At the DFT (r2SCAN) level, ordered Sn0.75Ge0.25 (space group P-4m2) shows a bulk modulus B_0 of 48 GPa. At the r2SCAN+rVV10 level, La2Yb2Te5 (space group P21/m) shows a theoretical density of 6.96 g/cm3, an energy relative to competing phases of 43 meV atom⁻¹, a cohesive energy per atom of 4.65 eV/atom and an electronic density of states at the Fermi level N(E_F) of 0.67 per eV per atom. According to r2SCAN+rVV10, SnS3 (space group P1) has a mean atomic volume of 24.2 Å^3/atom. At the hybrid DFT (HSE06) level, La2Tc3O9 (space group Imma) shows a theoretical bandgap of 2.16 eV. According to DFT (r2SCAN), TiZr2N4 (space group C2/m) has a ΔH_f of -1.71 eV/atom. According to DFT (r2SCAN), GaCuBaP2 (space group P3m1) has a mean atomic volume of 21.6 Å^3/atom. According to PBEsol+DMFT at 600 K with J = 0.62 eV and a fixed double counting, paramagnetic, Nb7MnS4 (space group P4mm) (j: 0.62, double counting: fixed, bands: pbesol, kelvin: 600) has a PM-state E_gap (DMFT) of 0.0 eV, a ratio of the DMFT effective mass to the band mass of 1.54, a Sommerfeld coefficient γ per formula unit from DMFT of 38.9 mJ/(mol K²), a maximum persistent local moment μ_loc (one Cartesian component, paramagnetic DMFT) of 1.36 Bohr magnetons and a maximum DMFT instantaneous local moment √⟨m_z²⟩ of 2.33 Bohr magnetons. According to r2SCAN+U, VScFe2O6 (space group R3) has a ΔH_f of -2.44 eV/atom. When Rh2S3 (Pbcn) is measured, the volume is 15.54 Å³/atom (diffraction). At the DFT (r2SCAN) level, bowieite (rhodium sesquisulfide) shows a mean atomic volume of 15.8 Å^3/atom. At the DFT (r2SCAN) level, AlZn2Ni (space group P63/mmc) shows a mean atomic volume of 13.6 Å^3/atom. According to r2SCAN+rVV10, a (010)-oriented surface of VSe5 (space group Cmcm) has an E_vac − E_F of 4.54 eV. According to DFT (r2SCAN), Mg5Sn3Ge2P10 (space group Pna21) has a ΔH_f of -0.41 eV/atom.